formula, space group, system, theory, theoretical E_g [eV], measured
double perovskite AgCs₂F₆In, -, "(110) face, 6.4 Å film", PBEsol, 2.5, -
ordered Al₀.₂₅Ga₀.₇₅P, "P4̄3m, No. 215", -, PBE0, 3.0, -
akimotoite (magnesium metasilicate), -, "(0001) face, 4.6 Å film", RPBE+D3, 3.0, "bulk MgSiO3 (enstatite, Pbca): band gap 8.8 eV (300 K, normal-incidence specular reflectance)"
BaSeS3, P21/m, "(001) surface, 13.6 Å film", PBE+D3(BJ), 1.0, -
cubic cadmium sulfide, "F4̄3m, No. 216", -, r²SCAN, 1.5, "band gap 2.42 eV (sphalerite, 298 K)"
C₆Ga₃InN₁₂, "R3, No. 146", -, PBEsol, 1.9, -
lanthanum lutetium oxide (LaLuO₃), "P3m1, No. 156", "(112̄0) face, 5.6 Å film", HSE06@PBE, 4.1, "LaLuO3 (Pnma): optical gap 5.6 eV (at an unstated temperature, on a single crystal)"
CGe₄Si₃, "Cm, No. 8", "(010) face, 3.8 Å film", SCAN, 0.6, -
1T-hafnium disulfide, -, "sheet, 1 layer", HSE06@PBE, 2.1, HfS2 (P-3m1): band gap 1.96 eV (n-type)
GeTiY, "P4/nmm, No. 129", -, revPBE, 0.0, -
hafnium carbide (HfC), -, "(001) film, about 12 Å thick, with V for the outermost Hf", LDA, 0.0, -
ordered Zr₁.₅Ti₀.₅N, "Amm2, No. 38", "(010) face, 15.4 Å film", PBE, 0.0, -
MgO, Fm-3m, "(001) surface, 12.6 Å film", HSE03, 4.7, bulk MgO (Fm-3m): band gap 7.8 eV (direct)
AgCl₂Cu, "P3m1, No. 156", "(112̄0) face, 7.9 Å film", HSE06, 2.9, -
Mg3ZnSe4, Cmmm, -, HSEsol, 1.2, -
ordered In₀.₇₅Ga₀.₂₅Te, "Pm, No. 6", -, r2SCAN+D3(BJ), 0.6, -
HgMgS₂Se₂Zn₂, "P1, No. 1", -, HSE06@PBE, 1.9, -
tetragonal ZrOS, P4/nmm, -, r2SCAN+D3(BJ)-ATM, 1.2, -
tellurium (Te), -, "(0001) film, about 12 Å thick, with Se for the outermost Te", HSE03, 0.0, -
Cu₅Mg₃, "C222, No. 21", -, PBE, 0.0, -
HfS₂Se₂Ti, "P2/m, No. 10", -, WC, 0.0, -
K₂NbO₆Ta, "Fm3̄m, No. 225", -, B3LYP, 3.4, KTa0.5Nb0.5O3 (alloy): band gap 3.6 eV
tantalum monosulfide (TaS), "P6̄m2, No. 187", -, BLYP, 0.0, -
GeN₄SiSn, "P2₁/m, No. 11", "(010) face, 7.8 Å film", HSE06@PBE, 1.3, -